First-principles data

rVV10 gives a neutral Br vacancy (site 1 of 3) in NbTeBr3 (space group P2/c) (40-atom cell) (remark: doubtful) a calculated max. energy gap near E_F of 0.310 eV. HSE06 hybrid DFT predicts that a (11-20)-cut slab of FrLuS2 (ca. 8 Å thick, in the ordered crystal's own setting, outermost Fr sites occupied by Rb) has an ionization energy of 4.95 eV. r2SCAN meta-GGA gives Sr substituting for Ba in BaMnCO3F2 (space group P63/m) (1 in 6) a total spin moment m_s of the cell of 30 μB and a maximum spin magnetic moment on a single atom of 4.305 μB. r2SCAN meta-GGA gives a hafnium substitutional on antimony in famatinite-type Cu3SbSe4 (on 1 of 4 sublattice sites) a lattice parameter a of 5.652 Å, a c lattice constant of 11.28 Å, a mean distance between the dopant and its 4 nearest neighbours of 2.536 Å and a ΔV_atom/V_atom of -0.515 %. HSE06 hybrid DFT predicts that the (100) facet of monoclinic Rh5Cu (space group C2/m) (11.9 Å slab) has an average DOS within approximately ±0.2 eV of the Fermi level of 0.816 states/eV per atom. DFT (PBEsol) gives orthorhombic Y3Pt2Si3 (space group Cmcm) an average DOS within approximately ±0.4 eV of the Fermi level of 0.431 states/eV per atom, a G_VRH of 69.47 GPa, a Young's modulus (Voigt–Reuss–Hill average) of 175.1 GPa, a polycrystalline Poisson's ratio ν (Hill average) of 0.260, an isotropic aggregate V_P of 5.150 km s⁻¹ and a transverse wave speed c_T in a polycrystalline solid of 2.931 km s⁻¹. PBEsol+DMFT predicts that cubic ZrSc3Co8Al4 (space group Pm-3m) has a max. long-lived d moment (PM state) of 0.240 μB, a largest equal-time local magnetic moment of any d shell of 1.398 μB and a QP mass enhancement of 1.545. EAM (force field) gives monoclinic Co2NiPtCu6 (space group Pm) a cell volume per atom of 11.6 Å3/atom. LAK predicts that rhombohedral Y6LaSbO12 (space group R-3) has a reciprocal of the direction-averaged inverse hole effective mass of 1.912 m₀. r2SCAN meta-GGA gives hexagonal ZrAuCu (space group P-6m2) a lattice parameter a of 4.468 Å, a c lattice constant of 2.940 Å, a calculated density of 11.49 g/cm^3, a mean NN distance of 2.700 Å and a shortest interatomic distance d_min of 2.579 Å. r2SCAN meta-GGA predicts that a neutral iron vacancy in tetragonal LaMnFeSi2 (space group I-4m2) (25-atom host supercell) has an average outward relaxation of the first-neighbor shell around the defect of 0.083 Å and a max. displacement of host atoms of 0.152 Å. r2SCAN meta-GGA gives Au4In2Sb (space group P21/m) an average DOS within approximately ±0.4 eV of the Fermi level of 0.387 states/eV per atom. Experimentally, undoped CaSnO3 (Pnma) has a band gap of 4.4 eV (powder, diffuse reflectance). DD-r2SCANH predicts that a neutral O vacancy (next to 2 Ca and 2 Sn) in CaSnO3 (space group P21/c) (40-atom cell) has a calculated max. energy gap near E_F of 3.633 eV and a calculated HOMO-LUMO gap of 3.633 eV. r2SCAN+D3(BJ)+SOC predicts that the (11-20) facet of rhombohedral potassium hexafluoroplatinate(V) (space group R-3m) (11.4 Å slab) has a surface energy σ of 0.19 J/m^2. When undoped MgSiP2 (chalcopyrite, I-42d) is measured, the band gap is 2.03 eV. HISS predicts that a molybdenum substitutional on magnesium in chalcopyrite magnesium silicon diphosphide (dopant: Mo, 6.25%) (remark: doubtful) has a calculated max. energy gap near E_F of 1.352 eV. HSE06 hybrid DFT gives the (001) facet of orthorhombic ordered Si0.5Sn0.5 (space group Fmmm) (slab thickness 16.4 Å, H-passivated) (remark: doubtful: it includes the strain energy of another functional's geometry) a surface energy γ relative to the bulk crystal and gas-phase H2 of 0.771 J/m^2. DFT (PBEsol) gives tetragonal Pt5Pd (space group P4/mmm) an average DOS within approximately ±0.2 eV of the Fermi level of 1.821 states/eV per atom. r2SCAN+rVV10 gives the (100) facet of orthorhombic barium cobaltate (space group Cmcm) (11.4 Å slab) an electron affinity χ of 4.44 eV. SOGGA11-X predicts that triclinic CuPtF6 (space group P-1) has a calculated HOMO-LUMO gap of 6.766 eV and a maximum spin magnetic moment on a single atom of 0.887 μB. HSE06 hybrid DFT gives the (100) facet of orthorhombic SrO3 (space group Aea2) (11.7 Å slab) an ionization energy of 5.15 eV. r2SCAN0 predicts that a sulfur substitutional on oxygen (next to 2 Pt) in orthorhombic Ca2PtO4 (space group Pbam) (on 1 of 16 sublattice sites) has a calculated max. energy gap near E_F of 3.421 eV and a calculated HOMO-LUMO gap of 3.421 eV. HSE06 hybrid DFT gives a neutral bismuth vacancy in tetragonal Y5Bi4Te (space group I4/m) (30-atom host supercell) an average DOS within approximately ±0.4 eV of the Fermi level of 0.297 states/eV per atom. HISS gives a (100)-cut slab of Sc2PdSi2 (ca. 13 Å thick, in the ordered crystal's own setting, outermost Sc sites occupied by Lu) an average DOS within approximately ±0.2 eV of the Fermi level of 0.436 states/eV per atom. r2SCAN+SOC predicts that the (110) facet of tetragonal VIr2Zn (space group P4/mmm) (3.9 Å slab) has a workfunction of 4.91 eV. r2SCAN meta-GGA gives the (0001) facet of heazlewoodite (trinickel disulphide) (9.3 Å slab) a surface energy σ of 1.45 J/m^2. r2SCAN meta-GGA predicts that a neutral nitrogen vacancy (next to 5 Cr and 1 Ta) in tetragonal Ta2NbCr5N4 (space group P4mm) (48-atom cell, μ_i = μ_i(pure element)) (remark: doubtful: it includes the strain energy of another functional's geometry) has a formation energy E_f of 2.50 eV. EAM (force field) predicts that trigonal Co2Ag3Cu (space group P3m1) has a bulk modulus B of 130 GPa. HSEsol gives Ti4SnTe8 (space group F-43m) a maximum spin magnetic moment on a single atom of 0.516 μB. r2SCAN+SOC predicts that the (110) surface of Hf3TaRh2 (space group P4/mmm) (9.2 Å film) has an average DOS within approximately ±0.2 eV of the Fermi level of 0.660 states/eV per atom. vdW-DF3-opt1 gives Se substituting for S (site 4 of 6) in CdS (space group Cm) (1 in 24) (remark: doubtful: it includes the strain energy of another functional's geometry) a substitution energy of 0.29 eV. HISS predicts that the (110) surface of Ta3Nb4Mn (space group P4/mmm) (9.1 Å film) (remark: doubtful: the cells may be in different spin or electronic states, so their differences needn't come from the stated change) has a workfunction of 4.82 eV. HSE06 hybrid DFT predicts that the (001) facet of orthorhombic LaNiAu2 (space group Cmcm) (15.0 Å slab) has a calculated band gap of 0.00 eV.